First-principles data

calcium mercury fluoride (Ca2HgF6) (space group #71), +1.2% biaxial strain in the (001) plane by GGA-PBEsol => V/N 13.8 A^3/atom
Al2BAs3 (space group Imm2), +1% biaxial strain in the (100) plane by PET-OMat-S+D3(BJ) (machine-learned potential) => V/N 19.7 A^3/atom
ordered GaAs0.8Sb0.2 (space group #44) by r²SCAN => V/N 23.9 A^3/atom
Ta-Ru-Cu compound Ta3Ru4Cu (space group #47) by r²SCAN => V/N 15.0 A^3/atom
HfPtSSe3 (space group #156), +3% biaxial strain in the (0001) plane by rVV10 => V/N 24.3 A^3/atom
ordered Cs0.5Rb0.5LiSe (space group #99) by r2SCAN+D3(BJ)-ATM => V/N 27.3 A^3/atom
KNaCdSiS2Se2 (space group #1) by GGA-PBEsol => V/N 24.2 A^3/atom
NaAgCd4Ga2Se8 (space group #6) by HSE => V/N 27.6 A^3/atom
Au2CaSiTe4 (space group I-42m) by PET-OMat-S (machine-learned potential) => V/N 33.1 A^3/atom
ZrRu2Sn (space group Fm-3m), +1% biaxial strain in the (001) plane by HISS => V/N 16.5 A^3/atom
Li8SF6 (space group #148) by PET-MAD-S 1.6 (machine-learned potential) => V/N 10.5 A^3/atom
Ga4AlP3As2 (space group R3m), -1.5% biaxial strain in the (10-10) plane by GGA-PBEsol => V/N 20.7 A^3/atom
magnesium beryllium zinc sulfide (MgBe2Zn2S5) (space group #160) by PET-OMAD-S (machine-learned potential) => V/N 17.8 A^3/atom
rubidium silver selenide (RbAgSe) (space group #129) by r2SCANh => V/N 28.2 A^3/atom
Ca3MgN (space group Pm-3m) by HSE => V/N 25.1 A^3/atom
cadmium aluminum bismuth sulfide (CdAlBiS) (space group #160) by r²SCAN => V/N 28.6 A^3/atom
Na4AuHCl2 (space group #10) by r2SCAN+D3(BJ)-ATM => V/N 21.5 A^3/atom
nickel boride (Ni2B) (space group #140), +2.4% uniaxial strain along [001] by HISS => V/N 8.5 A^3/atom [measured: unstrained Ni2B (I4/mcm): volume 8.82 Å³/atom (diffraction)]
Hf2Zr3N4 (space group P-3m1) by OFR2 => V/N 13.0 A^3/atom
lutetium titanium oxide (Lu2Ti2O7) (space group #12), -3% uniaxial strain along [001] by PET-OMat-S (machine-learned potential) => V/N 14.2 A^3/atom
RbMg4PAs2 (space group #123) by r²SCAN => V/N 25.4 A^3/atom
Nb-Ag compound Nb3Ag2 (space group #139) by GGA-PBEsol => V/N 17.2 A^3/atom
ordered AgAlS1.5Se0.5 (space group #5) by GGA-PBEsol => V/N 21.5 A^3/atom
cesium copper selenide (CsCuSe) (space group #63), -2.4% uniaxial strain along [100] by r²SCAN => V/N 36.3 A^3/atom
Sc2GeTe4 (space group #12) by r²SCAN => V/N 30.1 A^3/atom
Al-La-Y compound AlLa3Y2 (space group #123) by mBEEF => V/N 32.7 A^3/atom
La2GaAl2Ge (space group P-6m2), +0.5% biaxial strain in the (0001) plane by mBEEF => V/N 24.0 A^3/atom
Ag-Cu compound Ag5Cu3 (space group #123), -1.5% uniaxial strain along [110] by GGA-PBEsol => V/N 14.6 A^3/atom
Ru-Cu-Al compound Ru2CuAl3 (space group #65), at 5 GPa by r²SCAN => V/N 12.8 A^3/atom
Li-V-Co-Al compound LiVCoAl (space group #216) by r²SCAN => V/N 11.7 A^3/atom
In2O3 (space group Pbcn), +3% biaxial strain in the (001) plane by GGA-PBEsol => V/N 12.8 A^3/atom [measured: unstrained In2O3 (R-3c): volume 12.61 Å³/atom (diffraction)]
In2B3N5 (space group #119) by PET-OMat-S+D3(BJ) (machine-learned potential) => V/N 9.0 A^3/atom